DFT results

GaCN₂ (P6₃/mmc) was studied in PET-OMAD-S (machine-learned potential), where its bulk modulus equals 73 GPa.
HfSiO₄ (F4̄3m) was studied in SevenNet-0 (machine-learned potential), where its bulk modulus equals 116 GPa.
Ga7N2P3As2 (Cm) was studied in SevenNet-0 (machine-learned potential), where its bulk modulus equals 67 GPa.
OsRu₃As₈ (C2/m) was studied in DFT-PBEsol, where its bulk modulus equals 172 GPa.
Fe₂Co₃Ni₃ (Pmmm) was studied in EAM (force field), where its bulk modulus equals 161 GPa.
Within r2SCAN+D3(BJ)-ATM, ordered Sn₀.₅Si₀.₅O₂ (Cmmm) is found to have a bulk modulus of 263 GPa.
Within MACE-MPA-0 (machine-learned potential), PbSi₆C₄Ge₃ (R3m) (remark: doubtful: it relaxed to a cell whose proportions differ from the given one's by over 8%) is found to have a bulk modulus of 79 GPa.
AuLiTe₄ (P2/c) was studied in PET-MAD-S 1.6 (machine-learned potential), where its bulk modulus equals 21 GPa.
Within SevenNet-l3i5 (machine-learned potential), ScAuO₂ (R3̄m) (pressurized to 10 GPa) is found to have a bulk modulus of 168 GPa.
FeCo₃ (P3̄m1) (P3̄m1-type order, 25% pairs of dissimilar atoms) was studied in MACE-MPA-0 (machine-learned potential), where its bulk modulus equals 150 GPa.
B1 ZnO was studied in DFT-PBEsol (remark: doubtful), where its bulk modulus equals 187 GPa. In experiments on ZnO (Fm-3m), the bulk modulus is 202.5 GPa (powder, 300 K, high-pressure X-ray diffraction).
Within SevenNet-l3i5 (machine-learned potential), Ga₂AlP₃ (Imm2) (constrained to the Ga₂AlAs₃ lattice) is found to have a bulk modulus of 40 GPa.